SrPbCu2P2 in P-3m1
functional: BEEF-vdW
volume: 21 Å³/atom

PtCu5 in P2/m
functional: r2SCAN+rVV10
volume: 12 Å³/atom

IrPtAl2 in Pmmm
functional: mBEEF
volume: 14 Å³/atom

anti-K2NiF4-type Ca4Sb2O
functional: PET-MAD-S 1.6 (machine-learned potential)
volume: 26 Å³/atom
experiment: volume = 25.53 Å³/atom (diffraction)